DFT results

## ScV₇O₁₉ (#186)
r2SCAN results
theoretical Eg: 3.08 eV

## Li₂NdCuOSeS (#129)
HSE06 results
remark: 4f levels left out
theoretical Eg: 3.07 eV

## Ba₂CaBeO₄ (#14)
HSE06 results
theoretical Eg: 4.56 eV

## NaNbN2 (P2/c)
G0W0 with spin-orbit coupling results
theoretical Eg: 2.28 eV

## InTaO₄ (#109)
r2SCANh results
theoretical Eg: 4.21 eV

## WMoSe₄ (#40)
HSE06 results
theoretical Eg: 1.68 eV
lab value: Mo0.5W0.5Se2 (monolayer, P63/mmc): optical gap 1.57 eV (monolayer, 300 K, photoluminescence)

## TiGeO₄ (#65)
HSE06 results
theoretical Eg: 2.90 eV

## In₃SbSe₃ (#6)
HSE06 results
theoretical Eg: 0.95 eV